DFT results

According to r²SCAN+D4, Sr substituting for Na in KNa2Cu3P2 (space group R-3m) (1 in 8) has a theoretical widest gap near the Fermi level of 0.838 eV and a theoretical gap between filled and empty levels of 0.000 eV. Measurements on undoped Sr2SnO4 (Cmce) find an optical gap of 4.6 eV (roughly, at an unstated temperature, by optical absorption). At the DFT-HSE06 level, a substitutional Zr impurity at the Sn site in strontium orthostannate (Sr2SnO4) (space group #138) (1-in-4 replacement) shows a theoretical widest gap near the Fermi level of 4.788 eV and a theoretical gap between filled and empty levels of 4.788 eV. According to HISS, BaCaZnTe3 (space group #63) has a theoretical widest gap near the Fermi level of 2.434 eV and a theoretical gap between filled and empty levels of 2.434 eV. At the DFT-HSE06 level, a substitutional P impurity at the Ge site (site 1 of 3) in Ge3Si (space group #11) (1-in-48 replacement) shows a theoretical widest gap near the Fermi level of 0.434 eV and a theoretical gap between filled and empty levels of 0.000 eV. At the DD-RSH-CAM level, a substitutional Na impurity at the Li site (site 2 of 3) in Li7TaO6 (space group #146) (1-in-14 replacement) shows a theoretical widest gap near the Fermi level of 8.152 eV and a theoretical gap between filled and empty levels of 8.152 eV. According to DFT-HSE06, a substitutional S impurity at the O site (site 5 of 7) in Zn3Mo2O9 (space group #11) (1-in-36 replacement) has a theoretical widest gap near the Fermi level of 4.067 eV and a theoretical gap between filled and empty levels of 4.067 eV. At the DFT-HSE06 level, a substitutional Zr impurity at the Y site in lanthanum yttrium oxide (LaYO3) (space group #148) (1-in-6 replacement) shows a theoretical widest gap near the Fermi level of 4.890 eV, a theoretical gap between filled and empty levels of 0.126 eV, a net spin moment of the cell of 1 μB and a largest spin moment on one atom of 0.135 μB. At the DD-RSH-CAM level, Mg4SnSiO8 (space group #12) shows a theoretical widest gap near the Fermi level of 7.111 eV and a theoretical gap between filled and empty levels of 7.111 eV. According to sX-LDA, a substitutional P impurity at the Cu site in delafossite cuprous aluminate (space group #166) (1-in-13 replacement) (remark: doubtful) has a theoretical widest gap near the Fermi level of 1.610 eV. At the SCAN level, Cs4In2SeCl9 (space group #8) (widely separated impurity pair) shows a theoretical widest gap near the Fermi level of 1.484 eV and a theoretical gap between filled and empty levels of 0.722 eV. According to DFT-HSE06, neutral Ni on the Ti site in BaTiNiAs2 (space group #119) (25 atoms per supercell) has a theoretical widest gap near the Fermi level of 0.480 eV, a theoretical gap between filled and empty levels of 0.480 eV and a largest spin moment on one atom of 0.870 μB. In experiments on undoped CaSnO3 (R-3), the band gap is 4.4 eV (powder, optical absorption). At the CAM-B3LYP level, a substitutional Re impurity at the Sn site in ilmenite-type calcium tin oxide (1-in-8 replacement) (remark: doubtful) shows a theoretical widest gap near the Fermi level of 5.471 eV. At the DFT-HSE06 level, KScIn2Br6 (space group #146) shows a theoretical widest gap near the Fermi level of 3.288 eV and a theoretical gap between filled and empty levels of 3.288 eV. At the HSEsol level, In4Ga2PAs5 (space group C2) shows a theoretical widest gap near the Fermi level of 0.606 eV and a theoretical gap between filled and empty levels of 0.606 eV. In experiments on LiCaMgSiN3 (C2/m), the band gap is 4.6 eV (powder, doped, UV/vis reflectance edge). According to DFT (LDA), a substitutional S impurity at the N site (4-fold site) in LiCaMgSiN3 (space group #12) (1-in-12 replacement) has a theoretical widest gap near the Fermi level of 2.265 eV and a theoretical gap between filled and empty levels of 0.059 eV. According to HSE06+SOC, a substitutional S impurity at the Br site in AcHBrI (space group #160) (1-in-7 replacement) has a theoretical widest gap near the Fermi level of 3.621 eV, a net spin moment of the cell of 0.948 μB, a largest spin moment on one atom of 0.444 μB and a largest orbital moment on one atom, in size of 0.008 μB.